{"formula": "cubic RbClO₄", "sg": "F4̄3m", "xc": "r2SCAN", "V/N [A^3/atom]": 18.4, "experiment": "volume = 18.65 Å³/atom (diffraction)"}
{"formula": "Y₃Zr₂N₄ (yttrium zirconium nitride)", "sg": "P3̄m1", "xc": "PBEsol", "V/N [A^3/atom]": 14.8}